First-principles data

formula & space group & system & method & remark & calculated energy band gap [eV] & experiment \\
\hline
Ti3Nb2 (001) & I4/mmm & 21.8 Å film & DFT-HSE06 & - & 0.00 & - \\
PtPdTe2Se2 (010) & P21/c & 16.3 Å film & DFT-HSE06 & - & 0.00 & - \\
Rb2NaRhBr6 & - & (10-10) surface slab, about 13 Å thick (on the ordered crystal's own axes), with K for the outermost Rb & DFT-HSE06 & - & 3.21 & - \\
TaRh2Ga (110) & P4/mmm & 4.1 Å film & HSE03+SOC & - & 0.00 & - \\
La3Te2S & P-3m1 & - & DFT-HSE06 & - & 0.00 & - \\
CdSe (cadmium selenide) & Pmmn & - & DFT-PBEsol & - & 0.62 & CdSe (phase not stated): band gap = 1.74 eV (direct, approximate) \\
TiVGe & P4/nmm & - & r2SCAN+D3(BJ) & - & 0.00 & - \\
RuZn4Cd2 & I4/mmm & - & DFT (LDA) & - & 0.00 & - \\
FrNa2AsS4 & I-42m & (100) surface, 3.6 Å film & HISS & - & 3.46 & - \\
HfSn2S6 & P-31m & two-dimensional crystal, 2 layers & DFT (LDA) & - & 0.80 & - \\
ScZr3In3 & - & (0001) surface slab, about 12 Å thick (on the ordered crystal's own axes), with Al for the outermost In & DFT-r2SCAN & - & 0.00 & - \\
orthorhombic CaZrO3 & Pnma & - & DFT-r2SCAN & - & 4.58 & - \\
Cs2Fe4SbP3 & Amm2 & - & WC & - & 0.00 & - \\
ordered Cs0.5K0.375Rb0.125CdSb0.5As0.5 & P1 & - & DFT-PBEsol & - & 0.00 & - \\
CoAuCu4Sn6 (10-10) & P-3m1 & 10.6 Å film & HISS & - & 0.00 & - \\
SrRuO3 (SRO) & Imma & - & PBEsol+DMFT & - & 0.00 & SrRuO3 (phase not stated): band gap = 0 eV (metallic, no gap) \\
Hg2Mo2Ni3Ir & I4mm & - & SG4 & - & 0.00 & - \\
Hf2Ni4ZnGa (11-20) & P-3m1 & 10.1 Å film & DFT-HSE06 & - & 0.00 & - \\
Ru4Ni (110) & Immm & 8.6 Å film & DFT (LDA) & - & 0.00 & - \\
CsKZnSn (010) & Ama2 & 12.3 Å film & DFT (LDA) & doubtful: the gap is so narrow that the bands may be crossed or inverted & 0.03 & - \\
rock-salt cadmium(II) oxide (001) & - & 21.2 Å film & SOGGA & - & 0.00 & bulk CdO (Fm-3m): optical gap = 2.2 eV \\
Mn3Si & R-3m & - & SOGGA11 & - & 0.00 & Mn3Si (Fm-3m): band gap = 0 eV (a metal, no gap) \\
CsHgFCl2 (010) & P21/m & 4.5 Å film & MS-B86bl & doubtful: the cells may differ in a second way, such as a distortion that only some of them made, so their differences needn't come from the stated change & 3.84 & - \\
Ag3TeS3 & P21/m & - & DFT-r2SCAN & - & 0.00 & - \\
KFeMo2O8 & P-3m1 & - & HSE12 & - & 4.28 & - \\
BaAg2HfSe4 & I222 & (001) surface, 12.7 Å film & DFT-r2SCAN & - & 1.56 & - \\
Mo3VTe2Se6 & Pm & - & rev-vdW-DF2 & - & 0.00 & - \\
La2PdCuGe2 & P-6m2 & (11-20) surface, 6.4 Å film & DFT-HSE06 & - & 0.00 & - \\
VPd2Au2 (110) & I4/mmm & 3.9 Å film & DFT-PBEsol & - & 0.00 & - \\
TaVO5 (100) & P4/n & 13.6 Å film & WC & - & 1.73 & - \\
Ba5Mg4Ga & P4/mmm & - & HSEsol+SOC & - & 0.00 & - \\
ordered Sr0.7Ca0.3 & P-1 & - & DFT-HSE06 & - & 0.00 & - \\